Calculated properties

Pt₂CuAl in No. 123, silicon-on-aluminum substitution, with 25% silicon | DFT (PBEsol) | density of states within about 0.4 eV of the Fermi level: 0.221 states/eV per atom
Y3SnTe2 in C2/c | HSE06 hybrid DFT | density of states within about 0.4 eV of the Fermi level: 0.272 states/eV per atom
MnCoGe in No. 194 | v2-sregTM | density of states within about 0.4 eV of the Fermi level: 0.719 states/eV per atom | spin polarisation near the Fermi level: -10.00 % | largest spin moment on one atom: 2.687 μB [expt.: ordered moment = 2.4 μB (hexagonal Ni2In-type, for Mn, NMR)]
IrAgCu6 in P4/mmm, neutral Cu-on-Ir antisite, 32-atom cell | HSE06 hybrid DFT | density of states within about 0.4 eV of the Fermi level: 0.262 states/eV per atom